Calculated properties

compound  symmetry  system  functional  remark  result  measured
MoHfP2  P-3m1, No. 164  -  DFT-LDA  -  DOS within ~0.2 eV of E_F 0.386 states/eV per atom  -
TaSe4  P4/mcc  -  revPBE  doubtful  DOS within ~0.2 eV of E_F 0.284 states/eV per atom  -
NbW3  P4/mmm, No. 123  -  GGA-PBEsol  -  DOS within ~0.2 eV of E_F 0.379 states/eV per atom; ⟨v_F⟩ 8.013 10⁵ m/s  -
YZn  Pm-3m, No. 221  at the lattice parameters of YCu  GGA-PBEsol  -  DOS within ~0.2 eV of E_F 1.161 states/eV per atom; ⟨v_F⟩ 2.736 10⁵ m/s; VRH shear modulus G 39.37 GPa; Hill Young's modulus E_H 103.0 GPa; second-order elastic constant C11 119.2 GPa; second-order elastic constant C12 74.29 GPa  unstrained YZn (Pm-3m): C11 99.7 GPa (single crystal, single-crystal measurement), C12 46.5 GPa (single crystal, single-crystal measurement)